Simulation summary

LDA run on CoNiSi4 (R-3m, rhombohedral), -0.75% strain applied along the [0001] axis finished: average volume per atom = 12.3 Å3/atom
GGA-PBEsol run on cubic germanium telluride finished: average volume per atom = 25.8 Å3/atom; vs expt.: volume = 27.27 Å³/atom (diffraction)
GGA-PBEsol run on cubic indium nitride finished: average volume per atom = 15.6 Å3/atom; vs expt.: InN (P63mc): volume = 15.39 Å³/atom (diffraction)
MACE-MPA-0+D3(BJ) (machine-learned potential) run on YScO3 (yttrium scandate) (R32, rhombohedral) finished: average volume per atom = 13.2 Å3/atom
EAM (force field) run on Pt3Fe (P4/mmm, tetragonal) finished: average volume per atom = 13.9 Å3/atom; vs expt.: Pt3Fe (Pm-3m): volume = 14.42 Å³/atom (diffraction)
GGA-PBEsol run on GeSe2 (I-42d), +3% uniaxial strain along [001] finished: average volume per atom = 26.9 Å3/atom
SevenNet-l3i5 (machine-learned potential) run on V2O3 (Ia-3) finished: average volume per atom = 11.0 Å3/atom; vs expt.: V2O3 (R-3c): volume = 9.88 Å³/atom (diffraction)
MACE-MPA-0 (machine-learned potential) run on Sr2LaRuO6 (R-3), -1.5% biaxial strain in the (11-20) plane finished: average volume per atom = 14.9 Å3/atom
rev-vdW-DF2 run on AlBN2 (P-6m2, hexagonal) finished: average volume per atom = 11.4 Å3/atom
GGA-PBEsol run on L12 Ag3Au finished: average volume per atom = 16.8 Å3/atom
r²SCAN run on Ta6VC7 (Immm, orthorhombic) finished: average volume per atom = 10.9 Å3/atom
GGA-PBEsol run on BaTi2SnO6 (P4/mmm, tetragonal) finished: average volume per atom = 12.3 Å3/atom